{"formula": "BaAg₂SiSe₄", "sg": "No. 121", "xc": "PBEsol", "remark": "without LO-TO splitting", "top zone-centre optical mode [1/cm]": 404}
{"formula": "GaAlNAs", "sg": "No. 156", "case": "under an applied pressure of 9 GPa", "xc": "r²SCAN+D3(BJ)-ATM", "remark": "doubtful", "out-of-plane (c-axis) ρλ product [10⁻¹⁶ Ω m²]": 90.31}
{"formula": "BeHg₄STe₄", "sg": "No. 44", "xc": "PBEsol", "mean atomic volume [Å^3/atom]": 29.7}
{"formula": "Ga2AlN3", "sg": "C2221", "xc": "LDA", "formation energy from the elements [eV/atom]": -1.12}
{"formula": "Al₂BAs₃", "sg": "No. 119", "xc": "HSE06", "calculated E_gap [eV]": 1.53}
{"formula": "BaSr₃H₄P₄", "sg": "No. 44", "xc": "r2SCAN", "mean atomic volume [Å^3/atom]": 23.2}
{"formula": "WRu₂Ni", "sg": "No. 139", "xc": "PBEsol", "K_0 [GPa]": 311}
{"formula": "MgHgTe2", "sg": "P3m1", "xc": "MS-PBEl", "calculated E_gap [eV]": 0.26}
{"formula": "Ca₃PdAl₃Ge₂", "sg": "No. 189", "xc": "PBEsol", "mean atomic volume [Å^3/atom]": 20.0}
{"formula": "BaSiSe₃", "sg": "No. 12", "xc": "r2SCAN", "electron effective mass m* [mₑ]": 0.73}
{"formula": "Mg4IrCu3", "sg": "P4/mmm", "xc": "PET-MAD-S 1.6 (machine-learned potential)", "minimum optical phonon frequency ω_min at the Γ point (imaginary modes negative) [1/cm]": 19.78}
{"formula": "Cu₂NiPt", "sg": "No. 123", "case": "same cell size and shape as Cu₂NiCo", "xc": "LDA (VWN)", "calculated E_gap [eV]": 0.00}
{"formula": "Pt₃Ni₂Au", "sg": "No. 123", "case": "under an applied pressure of 5 GPa", "xc": "PBEsol", "density of electronic states g(E) within roughly 0.2 eV on either side of the Fermi level [states/eV per atom]": 1.258, "spin polarization near the Fermi level [%]": -35.90, "maximum site-projected spin moment [μB]": 0.686}
{"formula": "BaSrZn₂Si₂", "sg": "No. 164", "xc": "HSE06", "formation energy from the elements [eV/atom]": -0.43}
{"formula": "iron (Fe)", "sg": "No. 225", "case": "under an applied pressure of 7.5 GPa", "xc": "r2SCAN", "remark": "doubtful", "density of electronic states g(E) within roughly 0.2 eV on either side of the Fermi level [states/eV per atom]": 1.540, "average electron speed at the Fermi level [10⁵ m/s]": 3.893, "arithmetic mean of the Voigt and Reuss shear moduli [GPa]": 198.1, "Young's modulus E in the Hill approximation [GPa]": 499.9, "elastic modulus C11 [GPa]": 499.2, "elastic modulus C12 [GPa]": 274.1, "measured": "Fe (Im-3m) at ambient pressure: Young's modulus 197 GPa (refined iron); Fe (α, Im-3m) at ambient pressure: shear modulus 82 GPa (293 K)"}
{"formula": "β-ditantalum hydride", "xc": "PBEsol", "electron-phonon resistivity at 300 K [uOhm cm]": 11.1}
{"formula": "LaCuGa", "sg": "Imm2", "xc": "PBEsol", "e-ph coupling constant": 0.468, "electronic mean free path at T = 300 K [nm]": 3.908}
{"formula": "Cr₈AlIn", "sg": "No. 2", "xc": "HSE06", "remark": "not the ground state; doubtful", "K_0 [GPa]": 224}
{"formula": "V₂SiO₅", "sg": "No. 141", "case": "[001] axis strained uniaxially by -1.5%", "xc": "r2SCAN", "average Poisson strain [%]": 0.383}
{"formula": "BaPdGa₃", "sg": "No. 107", "xc": "TM", "calculated E_gap [eV]": 0.00}
{"formula": "CuGaSSe", "sg": "No. 24", "xc": "PBEsol", "calculated E_gap [eV]": 0.47, "measured": "CuGaSSe (I-42d): band gap 2.08 eV (experimental value quoted from Samanta)"}
{"formula": "YbNi₄Cd", "sg": "No. 216", "case": "(111) plane strained biaxially by -3%, remaining dimensions unchanged", "xc": "HISS", "calculated E_gap [eV]": 0.00}
{"formula": "LaScS₂", "sg": "No. 166", "xc": "PBEsol", "directionally averaged resistivity–mean free path product [10⁻¹⁶ Ω m²]": 12.31, "ρλ perpendicular to the c-axis [10⁻¹⁶ Ω m²]": 13.05, "out-of-plane (c-axis) ρλ product [10⁻¹⁶ Ω m²]": 11.06, "Poisson's ratio (Voigt–Reuss–Hill average)": 0.285, "aggregate compressional wave velocity V_P [km/s]": 5.676, "speed of sound (shear waves, polycrystal) [km/s]": 3.110}
{"formula": "Ag₃AlGa₂O₆", "sg": "No. 12", "xc": "LDA", "calculated E_g (direct) [eV]": 1.295}
{"formula": "BaZn2SiSn", "sg": "I4mm", "xc": "SevenNet-0 (machine-learned potential)", "arithmetic mean of the Voigt and Reuss shear moduli [GPa]": 12.61, "Young's modulus E in the Hill approximation [GPa]": 34.58, "elastic modulus C11 [GPa]": 64.14, "elastic modulus C12 [GPa]": 27.89, "elastic modulus C13 [GPa]": 39.47, "elastic modulus C33 [GPa]": 62.44}
{"formula": "zinc silicate-III", "sg": "No. 62", "xc": "HSE06", "calculated E_g (direct) [eV]": 4.709, "measured": "Zn2SiO4 (willemite, R-3): band gap 5.4 eV"}
{"formula": "Y₃LuB₄", "sg": "No. 8", "xc": "r2SCAN", "mean atomic volume [Å^3/atom]": 18.0}
{"formula": "Ba2V2Se2OF2", "sg": "I4/mmm", "xc": "SevenNet-0 (machine-learned potential)", "remark": "not the ground state", "mean atomic volume [Å^3/atom]": 20.5}
{"formula": "TiSi2C3", "sg": "P3m1", "case": "at 20 GPa", "xc": "PBEsol", "mean atomic volume [Å^3/atom]": 10.2}
{"formula": "InAl₄P₄Sb", "sg": "No. 160", "case": "[112̄0] axis strained uniaxially by +3%", "xc": "PET-OMat-S (machine-learned potential)", "minimum optical phonon frequency ω_min at the Γ point (imaginary modes negative) [1/cm]": 36.12}
{"formula": "Mg₃ZnO₄", "sg": "No. 221", "case": "under biaxial strain of -1% in the (001) plane", "xc": "N12-SX", "calculated E_gap [eV]": 4.20}
{"formula": "HfSeH₂", "sg": "No. 166", "case": "under biaxial strain of -3% in the (0001) plane", "xc": "MACE-MPA-0+D3(BJ) (machine-learned potential)", "remark": "without LO-TO splitting", "top zone-centre optical mode [1/cm]": 1459}